Simulation summary

formula & space group & system & method & remark & result & expt. \\
\hline
orthorhombic In2Ga5P7 & Imm2, no. 44 & - & GFN1-xTB (tight binding) & - & compression modulus 71 GPa & - \\
tetragonal In2GaP3(100) & I-4m2, no. 119 & film 8.1 angstroms in thickness & PBE+D3(BJ) & doubtful: it includes the strain energy of another functional's geometry & surface energy σ 0.9 J/m^2 & - \\
hexagonal Na2ZnTaO4 & P-6m2, no. 187 & V_Ta^{0} center, 32 atoms per supercell, pure elements as reference & GGA-PBE & - & energy of formation 3.2 eV & - \\
orthorhombic TiPdSi2(110) & Pmc21, no. 26 & film 8.8 angstroms in thickness & PET-OMat-S (machine-learned potential) & - & surface energy σ 1.1 J/m^2 & - \\
tetragonal ZrSiTe (zirconium silicon telluride) & P4/nmm, no. 129 & - & PBE+D3(BJ) & - & cell length a 3.712 Å; cell parameter along the c axis 8.998 Å & a = 3.7, c = 9.51 Å \\
trigonal ordered Cd0.5Zn0.5Se & P3m1, no. 156 & - & Stillinger-Weber (force field) & - & cell volume per atom 25 A^3/atom & - \\
trigonal Mg3SSe2(10-10) & P-3m1, no. 164 & film 13.1 angstroms in thickness & r²SCAN & - & calculated band gap 1.2 eV & - \\
1T-TiSSe & - & two-dimensional crystal, 3 ML & GGA-PBEsol & doubtful: it includes the strain energy of another functional's geometry & cleavage energy 0.1 J/m^2 & - \\
trigonal Hf2ZrSe3Te3 & P3m1, no. 156 & Ta_Hf center (site 2 of 2), sublattice concentration 1/8 & r²SCAN & doubtful: it includes the strain energy of another functional's geometry & ΔE_sub 2.3 eV & - \\
alpha-PbO2-type germanium dioxide & - & - & PET-MAD-S 1.6 (machine-learned potential) & - & cell volume per atom 9 A^3/atom & GeO2 (P42/mnm): volume = 9.26 Å³/atom (diffraction) \\
Ba2PbHfO6 & Fm-3m & Sb substituting for Pb, 1 in 4 & GGA-PBEsol & - & ΔE_sub -1.2 eV & - \\
SnSSe & Pm & - & PBE+D3 & - & calculated lowest direct bandgap 0.944 eV & - \\